Calculated properties

formula & space group & experiment & functional & E$_{form}$ [eV/atom] \\
\hline
Li$_{2}$B$_{4}$N$_{5}$H & Pnma & - & PBEsol & -1.06 \\
PbW$_{17}$V$_{4}$TaAs & I4mm & - & r2SCAN & -0.04 \\
Nb$_{5}$Li$_{6}$SbF$_{36}$ & P3 & - & r2SCAN+rVV10 & -3.27 \\
VCuO$_{2}$ & C2/m & - & r2SCAN+U & -1.80 \\
LaCO & C2/m & formation enthalpy -1339 kJ/mol for La2O2C2 (CO equilibrium pressure over La2O3 + C) & r2SCAN+rVV10 & -2.15 \\
PdTeO4 & Cmmm & - & r2SCAN & -0.70 \\
Ti$_{3}$La$_{4}$O$_{12}$ & P$\bar{3}$ & - & r2SCAN & -3.62 \\
PtK$_{3}$O$_{4}$ & C2/m & - & r2SCAN & -1.16 \\
NbReO6 & P-421m & - & r2SCAN+rVV10 & -2.21 \\
HfMo2O8 & P-31c & - & r2SCAN+rVV10 & -2.56 \\
MoTeO$_{6}$ & R$\bar{3}$ & - & r2SCANh & -1.41 \\
Mg$_{7}$Zn$_{8}$OsC$_{16}$O$_{48}$ & R$\bar{3}$ & - & r2SCAN & -1.79 \\
PbMn$_{2}$ & I4/mmm & - & r2SCAN & 0.19 \\
CrGe$_{2}$ & I4/mcm & - & PBEsol & -0.07 \\
NbInO$_{3}$ & R3m & - & r2SCAN & -2.18 \\
Sr23HgZr4O32 & Amm2 & - & r2SCAN & -3.07 \\
NiTe$_{2}$ (nickel ditelluride) & P6$_{3}$/mmc & NiTe2 (P-3m1): formation enthalpy -21 kcal/mol (298 K) & r2SCAN & -0.16 \\
Ni$_{4}$Sr$_{3}$Ba & P3m1 & - & r2SCAN & -0.02 \\
SnLa$_{31}$O$_{32}$Se$_{8}$S$_{16}$ & Cmm2 & - & r2SCAN & -3.07 \\
C15 Cr$_{2}$Ti & - & - & r2SCAN & 0.08 \\
YHfRe4 & P63mc & - & r2SCAN & -0.31 \\
Sn2GeO4 & P21/c & - & HSE06 & -1.40 \\
ThNH & Pnma & - & r2SCAN & -1.39 \\
Pt$_{2}$Ti & Immm & - & r2SCAN & -0.95 \\